| compound | space group | functional | atomic volume [Å³/atom] | experiment |
|---|---|---|---|---|
| rock-salt KH | - | r²SCAN+D4 | 22 | volume = 23.15 Å³/atom (diffraction) |
| Al | Fm-3m | r²SCAN | 16 | volume = 16.60 Å³/atom (diffraction) |